ordered SrZr0.5Ti0.5O3 (No. 87), (100) surface plane, 11.2 Å film by DFT (PBE) -> calculated band gap 3.02 eV
ordered Si0.5Ge0.5 (No. 166) by hybrid DFT (HSE06) -> calculated band gap 1.02 eV [experiment: Si0.5Ge0.5 (alloy, amorphous): optical gap 1.45 eV (film, hydrogenated a-Si,Ge:H, about 50 at.% Ge, glow discharge, Tauc plot)]
MgZn2S2Se (No. 156), (11-20) surface plane, 5.9 Å film by PBE0@PBE -> calculated band gap 4.30 eV
Ag3In, (10-10)-oriented film, about 8 Å thick, with Au for the outermost In by DFT (LDA) -> calculated band gap 0.00 eV
ordered Sr0.5Ca0.5Pb3 (No. 123) by r2SCAN+rVV10 -> calculated band gap 0.00 eV
GaAl4As5 (Cm), (010) surface, 8.0 Å film by HSE06@PBE -> calculated band gap 1.85 eV
ScInN2 (P4/mmm), (110) surface, 6.8 Å film by PBE0 (remark: doubtful: the step to a band edge, which was taken from another method's bands, may not hold here) -> calculated band gap 1.39 eV
Li2SnN2 (No. 164) by PBE0@PBE -> calculated band gap 3.48 eV
t-HfO2 by DFT (r2SCAN) -> calculated band gap 5.27 eV [experiment: HfO2 (amorphous): band gap 5.7 eV (electron energy loss spectroscopy)]
delta-HfN, (110) surface plane, 4.8 Å film by DFT (PBEsol) -> calculated band gap 0.00 eV [experiment: bulk HfN (Fm-3m): band gap 0 eV (a metal, no gap)]
AlBN2 (P3m1), (11-20) surface, 4.3 Å film by hybrid DFT (HSE06) -> calculated band gap 3.12 eV
ScZnAlO4 (No. 160) by DFT (PBEsol) -> calculated band gap 2.50 eV